DFT results

[PBEsol] NaBaAgHfS4 (P-42c): formation energy = -1.33 eV/atom
[HSE06] HfMn2As2 (I4/mmm): volume = 14.5 Å³/atom
[WC] Y4Sb3Te (Pmm2): density of states within about 0.2 eV of the Fermi level = 0.368 states/eV per atom
[mBJ] PbS (Cmcm), at 6 GPa: calculated smallest direct gap = 1.543 eV [measured: PbS (rocksalt, Fm-3m) at ambient pressure: smallest direct gap 0.41 eV (300 K)]
[PBEsol] UGe2 (Cmmm), +3% biaxial strain in the (100) plane: longest distance from U to its first shell of neighbours = 3.473 Å, strain normal to the (100) plane = -2.347 %
[SevenNet-l3i5 (machine-learned potential)] La3Mg4Sc (P4/mmm): formation energy = -0.09 eV/atom
[PBEsol+DMFT] TaMo2Te6 (P-6m2): largest lasting moment of a d shell in the paramagnet = 0.019 μB, largest instantaneous moment of a d shell = 1.794 μB, mass enhancement of the quasiparticles = 1.003
[SCAN+rVV10] CsSbF4 (C2): electron effective mass = 1.28 m_e
[PET-OMat-S (machine-learned potential)] ordered CdSe0.125S0.375Te0.5 (C2): volume = 31.4 Å³/atom
[r2SCAN] rock-salt YAs (Fm-3m): bulk modulus = 82 GPa
[PBEsol] YTiNbIr2 (I-4m2): density of states within about 0.2 eV of the Fermi level = 0.670 states/eV per atom, shear modulus (Hill average) = 50.53 GPa, Young's modulus (Hill average) = 137.9 GPa, elastic constant C11 = 239.6 GPa, elastic constant C12 = 124.9 GPa, elastic constant C13 = 138.9 GPa
[r2SCAN] CoNiCu4Al4 (Cm), +0.5% uniaxial strain along [001]: density of states within about 0.2 eV of the Fermi level = 0.510 states/eV per atom, energy relative to the unstrained cell = 0.120 meV/atom, uniaxial stress, positive in tension = 0.711 GPa
[HSE06] orthorhombic CsPbBr3 (Pnma), +2% uniaxial strain along [001]: calculated smallest direct gap = 3.894 eV
[SevenNet-0 (machine-learned potential)] NdRh6Ge4 (P-6m2), at 16 GPa: volume = 14.9 Å³/atom
[PBEsol] LuYTl6 (P4/mmm), +3% shear strain between [100] and [001]: density of states within about 0.2 eV of the Fermi level = 0.435 states/eV per atom, energy relative to the unstrained cell = 2.129 meV/atom, shear stress = 0.894 GPa
[r2SCAN] CaBiSe2Br (C2/m), -0.75% biaxial strain in the (001) plane: electron effective mass = 0.32 m_e
[PBEsol] NaYCo4O8 (F-43m), -3% biaxial strain in the (001) plane: calculated band gap = 0.85 eV
[r2SCAN] NaLa2TlSe3S (P1): electron effective mass = 0.83 m_e
[PBEsol] Zr2OsSi2 (C2/m), on the lattice of Zr2FeSi2: elastic Debye temperature = 471.3 K
[HSE06] Hg3PI3 (Pm) (remark: doubtful: it includes the strain energy of another functional's geometry): formation energy = -0.33 eV/atom
[HSE06] KBa2O6I (R-3) (remark: doubtful: the cell's symmetry or starting geometry may have kept it from a lower structure): shortest distance from Ba to its first shell of neighbours = 2.700 Å, longest distance from Ba to its first shell of neighbours = 3.211 Å
[r2SCAN] TaNb10 (C2/m), at 10 GPa: lattice constant a = 16.56 Å, lattice constant b = 3.242 Å, lattice constant c = 7.246 Å, density = 9.815 g/cm³, mean distance to the nearest neighbour = 2.801 Å, shortest distance from Nb to its first shell of neighbours = 2.793 Å
[HSE06] MnSe (P63/mmc) (remark: not the ground state; doubtful: it relaxed to a cell whose proportions differ from the given one's by over 8%): volume = 20.9 Å³/atom [measured: MnSe (P63mc): volume 24.70 Å³/atom (diffraction)]
[MS2] CsCl-type FeSi: volume = 10.3 Å³/atom